Task: estimate the r2SCAN+rVV10 result for beta-AuSe in C2/m.
Answer: formation energy per atom -0.06 eV per atom
As measured, AuSe (C2/m) has a formation enthalpy of -8.36 kJ/mol, or -0.0433 eV per atom (with 3–5% of the gold replaced by silver, at 298 K, by solid-state galvanic cells).

Task: estimate the r²SCAN result for NpB$_{12}$ in Fm$\bar{3}$m, no. 225.
Answer: formation energy per atom -0.26 eV per atom

Task: estimate the r²SCAN result for Ba$_{3}$ThSe$_{7}$ in Imm2, no. 44.
Answer: formation energy per atom -1.92 eV per atom

Q: What does r²SCAN give for Ba2AgTaO6 in Fm-3m?
A: The formation energy per atom is -2.45 eV per atom.

Task: estimate the HSEsol result for CaInAlTe$_{4}$ in I$\bar{4}$, no. 82.
Answer: formation energy per atom -0.81 eV per atom

Task: estimate the r²SCAN result for La$_{3}$SmO$_{6}$ in P3m1, no. 156.
Answer: formation energy per atom -3.69 eV per atom

Task: estimate the r2SCAN+D4 result for PCl3 in P-1.
Answer: formation energy per atom -0.86 eV per atom

Task: estimate the r²SCAN result for RbBiOF$_{2}$ in P4/nmm, no. 129.
Answer: formation energy per atom -2.28 eV per atom

Q: What does r²SCAN give for HfPd in P4/mmm, no. 123?
A: The formation energy per atom is -0.63 eV per atom.
Measurements on HfPd (Cmcm) find a formation enthalpy of -134.8 kJ/mol (high-temperature mixing calorimetry at 1400 K).

Q: What does r²SCAN give for Ti$_{2}$RuAl in Fm$\bar{3}$m, no. 225?
A: The formation energy per atom is -0.49 eV per atom.

Q: What does r²SCAN give for TiRhAl in Pnma, no. 62 (NM calculation)?
A: The formation energy per atom is -0.84 eV per atom.

Task: estimate the r²SCAN result for Fe$_{4}$BeB in P4/mcc, no. 124.
Answer: formation energy per atom -0.17 eV per atom

Q: What does r2SCAN+rVV10 give for Li$_{3}$LaSb$_{2}$ in P$\bar{3}$m1, no. 164 (NM calculation)?
A: The formation energy per atom is -1.02 eV per atom.

Task: estimate the r2SCAN+rVV10 result for SrCu$_{2}$GeSe$_{4}$ in Ama2, no. 40.
Answer: formation energy per atom -0.81 eV per atom

Q: What does r²SCAN give for Ag$_{3}$Sb in Cmcm, no. 63?
A: The formation energy per atom is 0.06 eV per atom.
As measured, Ag3Sb (Pmm2) has a formation enthalpy of 0.841 kJ/mol (298.15 K, solid-state galvanic cell).

Q: What does r2SCAN+rVV10 give for Ba4Ca5P6 in P31m?
A: The formation energy per atom is -1.32 eV per atom.